DFT results

crystal, space group, case, method, remark, result, expt.
TiRuRhMg intermetallic, #216, -, r2SCAN, -, "electronic DOS in a window of about ±0.2 eV centered on the Fermi energy 0.586 states/eV per atom; average Fermi velocity 5.132 10⁵ m/s; direction-averaged Drude plasma frequency 5.615 eV; product of resistivity and electron mean free path, averaged over directions 8.780 10⁻¹⁶ Ω m²", -
rhombohedral La2MnNiO6, R-3, -, PBEsol+DMFT, -, max. long-lived d moment (PM state) 2.957 μ_B; maximum short-time (τ = 0) d-shell moment 3.145 μ_B, -
BaGd2O3, C2/m, -, HSE06, -, theoretical electronic band gap 0.00 eV, -
TaPt intermetallic, #51, -, r2SCAN, -, average Fermi velocity 4.051 10⁵ m/s, -
vanadia (V2O5), #2, "+2% uniaxial strain along [100], other dimensions held", PET-OMat-S+D3(BJ) (machine-learned potential), -, lowest zone-center optical phonon frequency (negative if imaginary) 71.00 cm^-1, -
SrNiSO6, #149, -, LDA, -, E_f -1.82 eV per atom, -
Li2YBiTe4 (lithium yttrium bismuth telluride), #10, -, r2SCAN, -, "theoretical direct gap Eg,dir 1.817 eV", -
MnRe3Ga4Si4 (manganese rhenium gallium silicide), #107, "+3% uniaxial strain along [110], other dimensions held", HSE06, -, "theoretical direct gap Eg,dir 1.014 eV", -
AgAlTeSe, #24, -, SCAN, -, atomic volume 27.3 A^3/atom, -
PdNiSn4 intermetallic, #166, -, PBEsol, -, electronic DOS in a window of about ±0.2 eV centered on the Fermi energy 0.395 states/eV per atom; Hill-averaged shear modulus GH 28.83 GPa; isotropic Young's modulus in the Voigt–Reuss–Hill (VRH) scheme 78.47 GPa; elastic modulus C11 129.7 GPa; elastic modulus C12 75.48 GPa; elastic modulus C13 76.65 GPa, -
hafnium(IV) silicate (HfSiO4), #141, "+3% biaxial strain in the (001) plane, other dimensions held", r2SCAN, -, static k value 13.3, "unstrained HfSiO4 (I41/amd): static permittivity 9.71 (powder, LCR meter at 1 MHz)"
W2CoIrNi2Si6, #42, -, PET-OMat-S (machine-learned potential), -, polycrystalline shear wave velocity 2.692 km/s; elastic-constant Debye temperature TD 368.1 K, -
La2Ge2S3OCl2, #6, -, PBEsol, -, atomic volume 28.2 A^3/atom, -
ScPdGaAl4, P4/mmm, -, r2SCAN, -, crystal density 4.585 g/cm^3; mean distance to the closest neighbouring atom 2.629 Å; lattice parameter a 4.223 Å; unit-cell parameter c 6.683 Å; average nearest-neighbor distance at the 8-coordinate Pd site 2.533 Å, -
BaSrCrTaO6, #216, at 8 GPa, AM05, not the ground state, magnetic moment 0.30 μB per atom, -
TiMnTe4, P-3m1, at 1.5 GPa, rVV10, -, lowest zone-center optical phonon frequency (negative if imaginary) 30.11 cm^-1, -
LaHCl2, #194, -, rVV10, -, atomic volume 22.7 A^3/atom, -
Sc2HfIr2 intermetallic, #164, +0.75% uniaxial strain along [11-20], r2SCAN, -, average Poisson strain -0.269 %, -
Ir6Ge2Si, #174, -, SOGGA, -, electronic DOS in a window of about ±0.2 eV centered on the Fermi energy 0.961 states/eV per atom, -
GaGe3C3N, #6, -, BEEF-vdW, -, atomic volume 12.2 A^3/atom, -
BaMg2P2, Fddd, -, LC-ωPBE, -, "theoretical direct gap Eg,dir 5.884 eV", -
caesium tellurate (Cs2TeO4), #139, -, PBEsol, -, elastic modulus C33 34.70 GPa; elastic modulus C44 15.94 GPa; VRH Poisson's ratio 0.209; polycrystalline P-wave velocity 3.689 km/s; polycrystalline shear wave velocity 2.236 km/s; elastic-constant Debye temperature TD 280.7 K, -
PbSi2CGe2, #156, -, PET-OMat-S (machine-learned potential), -, atomic volume 21.0 A^3/atom, -
MgHgS2 (magnesium mercury sulfide), #160, -, WC, -, E_f -0.81 eV per atom, -
wolframite-type magnesium molybdate, -, -3.6% biaxial strain in the (001) plane, r²SCAN+rVV10, -, "energy difference ΔE with respect to the unstrained lattice 25.00 meV atom⁻¹; average in-plane normal stress (+ tensile, − compressive) -10.92 GPa", -
WTi4, C2/m, -, LDA, -, theoretical electronic band gap 0.00 eV, -
ZrTi2CuO (zirconium titanium copper oxide), #140, on the lattice of ZrTi2PdO, HSE06, -, electronic DOS in a window of about ±0.2 eV centered on the Fermi energy 0.608 states/eV per atom, -
Ba2Sr3Pt intermetallic, #12, -, PBEsol, doubtful: it relaxed to a cell whose proportions differ from the given one's by over 8%, electronic DOS in a window of about ±0.4 eV centered on the Fermi energy 1.006 states/eV per atom; highest Γ-point phonon frequency of the simulation cell 149.0 cm^-1, -
Y2Sc3AgSe8 (yttrium scandium silver selenide), #160, -, MACE-MPA-0 (machine-learned potential), -, E_f -1.56 eV per atom, -
Y2Ni2Ga intermetallic, #71, -, PBEsol, -, atomic volume 17.9 A^3/atom, -
tantalum(V) oxide (Ta2O5), #12, "+2% biaxial strain in the (100) plane, other dimensions held", r2SCAN, -, theoretical electronic band gap 3.60 eV, Ta2O5 (phase not stated): band gap 4.0 eV (n-type)
Al2SSe2, Cm, -, HSE06, -, theoretical electronic band gap 2.30 eV, -